First-principles data

HSE06 hybrid DFT predicts that substitutional zinc on the palladium site (Zn_Pd) (next to 1 In, 6 Pd and 7 Ti) in Ti₂Pd₃In in P3̄m1, #164 (substitution level 1/18) has a substitution energy E_sub of 0.54 eV.
HSE06 hybrid DFT predicts that substitutional silver on the platinum site (Ag_Pt) in Zr₂Pt₂AlBi in Fdd2, #43 (substitution level 1/8) has a computed ε(lowest unoccupied) − ε(highest occupied) of 0.000 eV.
GGA-PBEsol gives Ru₃PtAl₄ in R3̄m, #166 a DOS within ~0.4 eV of EF of 0.465 states/eV per atom.
HSE06 hybrid DFT predicts that the (112̄0) surface of SrCaNiZn in R3m, #160 (t_film = 8.3 Å) (remark: doubtful: it includes the strain energy of another functional's geometry) has a surface energy σ of 0.63 J m⁻².
PBEsol+DMFT gives Rh4Co in C2/m a maximum dynamically screened moment of a d shell in the paramagnetic state of 0.916 Bohr magnetons, an instantaneous d-shell moment (maximum over sites) of 1.728 Bohr magnetons and an effective mass enhancement of 1.673.
r2SCAN meta-GGA gives Zr₄MoIr₃ in I4/mmm, #139 an a of 4.695 Å and a c lattice constant of 12.96 Å.
r2SCAN meta-GGA predicts that the (110) surface of Ge₃C₂ in Imm2, #44 (t_film = 11.4 Å) has an ionization energy of 4.77 eV.
HSE06 hybrid DFT predicts that a neutral tin vacancy (V_Sn) in RaB₂SnO₆ in R3̄, #148 (40-atom simulation cell) (remark: doubtful: the cell's symmetry or starting geometry may have kept it from a lower structure) has a computed ε(lowest unoccupied) − ε(highest occupied) of 0.000 eV.
r2SCAN meta-GGA predicts that a neutral O vacancy in PtPbAsO6 in P312 (27-atom cell) has a DOS within ~0.4 eV of EF of 0.235 states/eV per atom.
PBEsol+D3 predicts that Cs2SrSn2Se4 in C2/m has a directionally averaged hole effective mass (harmonic mean) of 0.561 m₀.
SevenNet-0 (machine-learned potential) gives PbSO in P213 (remark: doubtful: the cell and its end members may not have kept one structure) an energy relative to the composition-weighted average of PbO₂ and PbS₂ in their Pa3̄ forms of 258.8 meV atom⁻¹.
r2SCAN meta-GGA gives the (001) surface of Ti₂Pt₃ in Cmcm, #63 (t_film = 4.6 Å) a work function φ of 4.50 eV.
OFR2 predicts that Ni₃In in I4/mmm, #139 (remark: doubtful: it includes the strain energy of another functional's geometry) has a heat of formation of -0.06 eV atom⁻¹. As measured, Ni3In (P63/mmc) has a formation enthalpy of -46.93 kJ/mol (298.15 K, experimental value quoted from Schmid).
r2SCAN meta-GGA predicts that Be₈PO₇ in Cm, #8 (dopants far apart) has an a of 9.111 Å, a c lattice constant of 6.732 Å and a shortest P–P distance of 4.552 Å.
PET-OMat-S+D3(BJ) (machine-learned potential) predicts that Ba₂AuAs in Immm, #71 has a mean atomic volume of 31.2 Å^3/atom.
DFT-LDA predicts that the (101̄0) surface of TlNO₂ in P3₁21, #152 (t_film = 15.9 Å) (remark: doubtful: the cells may differ in a second way, such as a distortion that only some of them made, so their differences needn't come from the stated change) has a conduction band minimum below the vacuum level of 3.66 eV.